Calculated properties

In$_3$PAsSb in P3m1, #156; PBE; average volume per atom: 30 Å^3/atom
ordered Ge$_{0.125}$Si$_{0.875}$ in Pmm2, #25, +3% shear strain between [100] and [010]; r2SCAN; harmonic average of the effective mass of holes over crystal directions: 0.199 m_0; E$_{strained}$ − E$_{unstrained}$: 2.993 meV per atom; shearing stress: 1.563 GPa
BC2O in Pmm2; PBEsol; density of states within about 0.2 eV of the Fermi energy: 0.164 states/eV per atom; mean Fermi speed: 6.242 10⁵ m/s
YTaO$_4$ in P2$_1$, #4, +2% biaxial strain in the (001) plane; PBEsol; average volume per atom: 12 Å^3/atom; vs measured: unstrained YTaO4 (P2/c): volume 12.21 Å³/atom (diffraction)
ordered PtSe$_{0.5}$Te$_{1.5}$ in Pm, #6; rev-vdW-DF2; average volume per atom: 25 Å^3/atom
wurtzite ZnSe, +1.5% biaxial strain in the (0001) plane, other dimensions held; LDA; calculated electronic band gap: 1.0 eV; vs measured: unstrained ZnSe (wurtzite, P63mc): band gap 2.8 eV (300 K, direct)
cubic K3Sb in Fm-3m, at 1 GPa; PET-OMAD-S (machine-learned potential); average volume per atom: 34 Å^3/atom; vs measured: K3Sb (Fm-3m) at ambient pressure: volume 38.29 Å³/atom (diffraction)
delta-TaN in Fm$\bar{3}$m, #225; revPBE; average volume per atom: 11 Å^3/atom; vs measured: TaN (P6/mmm): volume 11.28 Å³/atom (diffraction)
Co$_3$NiC$_2$ in Pm, #6, +2.4% biaxial strain in the (001) plane; RPBE; average volume per atom: 10 Å^3/atom
InAlGa2N3P in Pm; HSEsol; calculated electronic band gap: 0.6 eV
La$_3$FeAl$_2$O$_9$ in P4/mmm, #123; PET-OMat-S (machine-learned potential) (remark: without LO-TO splitting); highest optical phonon frequency at Γ: 714 1/cm
Cr$_3$ReSi$_4$ in R3, #146; PBEsol; enthalpy of formation: -0.4 eV atom⁻¹
ordered AgBr$_{0.75}$Cl$_{0.25}$ in Pm$\bar{3}$m, #221; PBE; average electron effective mass: 0.21 m_0
Bi3SbSe3Te3 in Cm, +1% biaxial strain in the (001) plane; GFN1-xTB (tight binding); E$_{strained}$ − E$_{unstrained}$: 0.893 meV per atom; mean in-plane stress σ$_∥$ (positive = tensile): 0.504 GPa
CsSnCl$_3$ in Pm$\bar{3}$m, #221, on the lattice of CsGeCl3; RPBE; incompressibility: 36 GPa
CdInAlO$_4$ in R3m, #160, -0.75% biaxial strain in the (0001) plane; SevenNet-l3i5 (machine-learned potential); E$_{strained}$ − E$_{unstrained}$: 0.979 meV per atom; mean in-plane stress σ$_∥$ (positive = tensile): -1.666 GPa
TiCoNiSi$_6$ in P3m1, #156, -2% uniaxial strain along [1-100]; PBEsol; mean ε$_{trans}$: 0.656 %
TiV$_2$NbO$_8$ in Cmmm, #65, -0.5% uniaxial strain along [100]; PBEsol; magnetic moment per atom: 0.2 μ_B/atom
BaSnP$_2$O$_8$ in P$\bar{3}$m1, #164; PET-OMat-S (machine-learned potential); VRH shear modulus G: 35.05 GPa; aggregate Young's modulus Y (VRH): 89.80 GPa; elastic modulus C$_{11}$: 162.4 GPa; elastic modulus C$_{12}$: 76.16 GPa; elastic modulus C$_{13}$: 30.71 GPa; elastic modulus C$_{33}$: 77.83 GPa
WSO$_6$ in P42$_1$2, #90; PBEsol; average volume per atom: 14 Å^3/atom
ZrCu in Pm$\bar{3}$m, #221; LAK; density of states within about 0.2 eV of the Fermi energy: 1.554 states/eV per atom; mean Fermi speed: 2.551 10⁵ m/s
Si$_5$C$_3$Ge$_2$ in Imm2, #44; r2SCAN; lattice parameter a: 3.325 Å; unit-cell parameter b: 17.01 Å; unit-cell edge length c: 4.910 Å; mass density: 3.847 g/cm^3; average nearest-neighbor distance ⟨d$_{NN}$⟩: 2.012 Å; minimum distance from Ge to its nearest neighbors: 2.296 Å
Fe2PdCo in P3m1; PET-OMat-S (machine-learned potential) (remark: without LO-TO splitting); highest optical phonon frequency at Γ: 248 1/cm
SrSnSe3 in P63/mmc; PBE+D3(BJ); density of states within about 0.2 eV of the Fermi energy: 0.497 states/eV per atom